Calculated properties

compound, symmetry, case, measured, theory, result
As2O5, "C2/c, #15", -, -, DD-RSH-CAM with spin-orbit coupling, theoretical band gap 5.4 eV
Sc4Ti3WN8, "Pmmn, #59", (1 0 1)-oriented surface, -, DFT-r2SCAN, surface energy 1.9 J/m²
Ni26Pt5AuGe29Si2B, "Pm, #6", "(0 1 1)-oriented surface, slab: large", -, RPBE, adsorption energy of H2O by RPBE -0.09 eV; adsorption energy of NH3 by RPBE -0.80 eV; adsorption energy of H2O less that of NH3 by RPBE 0.71 eV
GaAlTe2, Cmc21, -, -, r²SCAN+rVV10, density 4.69 g/cm³; energy above competing phases -4 meV/atom; cohesive energy 3.39 eV/atom
GaAl5Sb4As2, P-4m2, -, -, r²SCAN+rVV10, volume 27 Å³ per atom
LuCo2Si2, "I4/mmm, #139", elements: metals, -, DFT-r2SCAN, energy of the cheapest swap of two unlike atoms 2.88 eV
ZnAl2SiP4, "I-42m, #121", -, -, DFT-r2SCAN, density 2.86 g/cm³; energy above competing phases 5 meV/atom; cohesive energy 3.93 eV/atom
RbBi3O5, "Pc, #7", -, -, DFT-PBEsol, density 7.75 g/cm³; energy above competing phases 67 meV/atom
TbMgAlTe4, Pnma, (100) surface, -, r²SCAN+rVV10, surface energy 0.5 J/m²
Tb2Fe2NiSi5, Ibam, -, -, DFT-r2SCAN, volume 15 Å³ per atom
LiTiSiO4, Pnma, "ion: Cu, by: interstitial, directions: 1", -, "HSE06 (on a learned potential's structures, which DFT didn't relax again where its forces were small, with any size correction from that potential's own relaxations, and in HSE06's lattice)", "migration barrier for interstitial Cu along the easiest path, by HSE06 1.81 eV"
Zr2Ru5Ga2, Cmcm, (191) surface, -, DFT-r2SCAN, work function 4.3 eV
LaCuGeN, "P4/nmm, #129", -, -, DFT-r2SCAN, shear modulus 64 GPa; Young's modulus 163 GPa
Ta8W7As4, "I4/mmm, #139", -, -, DFT-r2SCAN, net magnetic moment 0.0 μB per atom
PdGaGeIr2SiTe3, "P2_1/c, #14", -, -, rev-vdW-DF2, net magnetic moment 0.0 μB per atom
MgZnSe4, P21/c, -, -, G0W0@r²SCAN (with r²SCAN's spin-orbit coupling added), theoretical least direct gap by G0W0 with spin-orbit coupling 2.50 eV; theoretical excess of the least direct gap over the band gap by G0W0 with spin-orbit coupling 0.28 eV
Zr2Ag2Al, "P4/mbm, #127", -, -, DFT-r2SCAN, shear modulus 31 GPa; Young's modulus 84 GPa
MoIr, Pmma, -, -, DFT-r2SCAN, density 16.24 g/cm³; energy above competing phases 9 meV/atom; cohesive energy 6.71 eV/atom; states at Fermi level 0.55 per eV per atom
NaTi9Ta4NS25, "P1, #1", -, -, DFT-r2SCAN, net magnetic moment 0.0 μB per atom
SrMgSn2O6, "P4_2/nmc, #137", -, -, DFT-r2SCAN, formation energy -2.4 eV per atom
Nb3TeI7, "P3m1, #156", -, -, r²SCAN+rVV10, bulk modulus 28 GPa
MoHg7As7P6, "R3, #146", -, -, DFT-r2SCAN, volume 26 Å³ per atom
alpha-Ti, "P6_3/mmc, #194", (20-23)-oriented surface, Ti (P63/mmc): mean surface energy 1.7 J/m², DFT-r2SCAN, surface energy 2.1 J/m²
TaWN, P4/nmm, -, -, r²SCAN+rVV10, formation energy -0.9 eV per atom
Zn4CrON4, "I-4, #82", substitutional lithium on the zinc site, -, "r²SCAN+rVV10, against HSE06's band edges", "defect's acceptor level, above the valence-band top 0.24 eV; defect's deepest level, from the nearer band edge 0.24 eV"
TaW2Au, P4/nmm, (001) surface, -, the study of adsorption in HSE06+D4 (starting from r²SCAN's structures), adsorption energy of H by HSE06+D4 -0.29 eV
ordered NaIn0.4Ga0.6O2, "C2/m, #12", -, -, DFT-r2SCAN, shear modulus 73 GPa; Young's modulus 183 GPa
α-Na2MoO4, -, -, "volume 13.50 Å³/atom (298 K, diffraction)", r²SCAN+U, volume 13 Å³ per atom
Zr3AlSi5, "Cmcm, #63", (0 1 0)-oriented surface, -, DFT-r2SCAN, work function 4.0 eV
ZnScInSnO6, "R3, #146", -, -, DFT-r2SCAN, bulk modulus 181 GPa
(CH4)(S8)2, "P-4, #81", substitutional phosphorus on the sulfur site, -, "the study of a defect (r²SCAN+rVV10, against HSE06's band edges)", "defect's formation energy in mid-gap, under the growth that favours it 1.55 eV"
Ca4LaPd3, I4/mcm, (112) surface, -, DFT-r2SCAN, work function 2.6 eV